HSE06 run on CoNiZnSi in F4̄3m finished: calculated band gap = 0.00 eV
rev-vdW-DF2 run on FeNi2Te4 in C2/m finished: density of states within about 0.2 eV of the Fermi level = 0.840 states/eV per atom
GFN1-xTB (tight binding) run on ordered Ga₀.₇₅Al₀.₂₅Sb₀.₂₅As₀.₇₅ in Amm2 finished: elastic Debye temperature = 263.9 K
LAK run on cubic ScN, (110) plane strained biaxially by +3% finished: calculated band gap = 0.48 eV; vs measured: unstrained ScN (rock salt, Fm-3m): band gap = 1.2 eV (ARPES)
TPSS run on Pt₂Fe₅Pd in I4/mmm finished: density of states within about 0.4 eV of the Fermi level = 0.908 states/eV per atom, spin polarisation near the Fermi level = -58.17 %, largest spin moment on one atom = 2.839 μB
r2SCAN+D3(BJ) run on Pt3Se4S2 in C2/m finished: formation energy = -0.46 eV/atom
MACE-MPA-0 (machine-learned potential) run on Cd2AlPO2 in Cmc21 finished: formation energy = -1.22 eV/atom
SevenNet-l3i5 (machine-learned potential) run on Sc₈LiMg₃ in Cm finished: volume = 23.8 Å³/atom
PBEsol run on ordered MgS₀.₈Te₀.₂ in I4̄m2, (001) plane strained biaxially by -2% finished: lowest optical phonon at the zone centre (negative if imaginary) = 43.59 cm⁻¹, mean electronic relative permittivity = 4.542, long-wavelength refractive index (mean over directions) = 2.131, birefringence (extraordinary less ordinary index) = -0.002
LDA run on ordered Ge₀.₉Si₀.₁ in I4̄ finished: elastic Debye temperature = 387.1 K
r²SCAN run on BaPt₃O₆ in Cmmm finished: formation energy = -1.09 eV/atom
HISS run on CuCdInS₃ in Cm finished: volume = 22.5 Å³/atom
HSE06 run on CaCu₄P₂ in R3̄m finished: volume = 15.1 Å³/atom
HSE06 run on HfNb₃Mo₂N₆ in P3m1 finished: density of states within about 0.4 eV of the Fermi level = 0.325 states/eV per atom
r²SCAN run on Fr2WOCl5 in I4mm, +3% biaxial strain in the (001) plane (remark: without LO-TO splitting) finished: highest zone-center phonon frequency = 976 cm-1
r²SCAN run on CuGa3As2Te2 in P-4m2 finished: mean electron effective mass = 0.04 m_e
SG4 run on In₆P₃AsSb₂ in P3m1 finished: formation energy = -0.06 eV/atom
RS-DDH run on ordered Rb₀.₅Li₀.₅Cl in P4/nmm finished: calculated band gap = 7.99 eV
AM05 run on LiO in P4₂/mnm, -1.6% strain applied along the [100] axis finished: energy relative to the unstrained cell = -0.193 meV/atom, uniaxial stress, positive in tension = 0.315 GPa
HLE16 run on GaGeO₃ in P3̄1m, in the GaSiO₃ lattice finished: calculated smallest direct gap = 4.162 eV
HSE06 run on TaNi in P4/nmm (remark: without LO-TO splitting) finished: highest zone-center phonon frequency = 233 cm-1
r²SCAN run on InZn4Al2 in C2/m finished: lowest optical phonon at the zone centre (negative if imaginary) = 41.58 cm⁻¹
BLYP+U run on Cu₂CdSiTe₃Se in Cm (remark: doubtful: the gap is so narrow that the bands may be inverted) finished: mean electron effective mass = 0.05 m_e
optB88-vdW run on La₂CoNiSe₆ in R3̄ finished: density of states within about 0.2 eV of the Fermi level = 0.727 states/eV per atom
SevenNet-l3i5 (machine-learned potential) run on L12 CrNi₃ finished: lowest optical phonon at the zone centre (negative if imaginary) = 167.3 cm⁻¹
PET-OMat-S (machine-learned potential) run on SrZn5 in P6/mmm finished: formation energy = -0.21 eV/atom
optB88-vdW run on CdTl4Sb4S in R3m finished: calculated band gap = 0.00 eV
PBEsol run on TiP-type ZrAs in P6₃/mmc, +1.8% [112̄0]/[0001] shear strain finished: phonon-limited resistivity at 300 K = 31.5 μΩ cm; vs measured: unstrained ZrAs (P63/mmc): resistivity = 393 μΩ cm (powder, 300 K, four-lead)
PBEsol run on HfTiMoPd in F4̄3m (remark: without LO-TO splitting) finished: highest zone-center phonon frequency = 232 cm-1
HSE06 run on TiGaSb in P4/nmm finished: formation energy = -0.34 eV/atom
HSE06 run on Si₃C in C2/m, (001) plane strained biaxially by -0.75% finished: volume = 14.7 Å³/atom
PBEsol run on LaHfPt₂Ge₂ in P3̄m1 finished: resistivity times mean free path, ρλ (in the basal plane) = 23.85 10⁻¹⁶ Ω m², resistivity times mean free path, ρλ (along c) = 14.94 10⁻¹⁶ Ω m², Poisson's ratio (Hill average) = 0.317, longitudinal speed of sound in a polycrystal = 4.107 km/s, transverse speed of sound in a polycrystal = 2.126 km/s, elastic Debye temperature = 263.3 K